Computed values

## Pd1 Ti5 (Cmmm), +3% uniaxial strain along [100], other dimensions held
r2SCAN results
remark: without LO-TO splitting
highest phonon wavenumber at q = 0 (without LO–TO splitting): 254 cm^-1

## ordered PbGeS₀.₅Te₁.₅ (R3m)
r2SCAN results
remark: without LO-TO splitting
highest phonon wavenumber at q = 0 (without LO–TO splitting): 203 cm^-1

## Al2 Ge1 (P6₃/mmc)
PBEsol+D3 results
remark: without LO-TO splitting
highest phonon wavenumber at q = 0 (without LO–TO splitting): 409 cm^-1

## S (Cmme), at 4 GPa
rVV10 results
remark: without LO-TO splitting
highest phonon wavenumber at q = 0 (without LO–TO splitting): 713 cm^-1
experiment: S (orthorhombic S8, Fddd) at ambient pressure: highest zone-centre phonon 470 cm⁻¹ (powder, Raman)

## CsGaGeBrCl5 (P1), on the lattice of RbGaGeBrCl5
PBEsol results
remark: without LO-TO splitting
highest phonon wavenumber at q = 0 (without LO–TO splitting): 297 cm^-1

## Ge2 N4 Sn1 (Imma), +0.5% biaxial strain in the (010) plane
r2SCAN results
remark: without LO-TO splitting
highest phonon wavenumber at q = 0 (without LO–TO splitting): 790 cm^-1

## 4H-Ge, +3.6% biaxial strain in the (11-20) plane
LDA results
remark: without LO-TO splitting
highest phonon wavenumber at q = 0 (without LO–TO splitting): 273 cm^-1
experiment: unstrained Ge (Fd-3m): highest zone-centre phonon 301 cm⁻¹ (Raman spectroscopy)

## TiCu2Al (Fm-3m), +3% uniaxial strain along [110], other dimensions held
EAM (force field) results
remark: without LO-TO splitting
highest phonon wavenumber at q = 0 (without LO–TO splitting): 245 cm^-1